crystal & symmetry & expt. & theory & cell volume per atom [Å³ per atom] \\
\hline
BiZrY & I4/mmm, #139 & - & DFT-PBE & 26.7 \\
Tl₂Sr & P6₃/mmc, #194 & volume = 30.53 Å³/atom (diffraction) & r2SCAN+rVV10 & 30.6 \\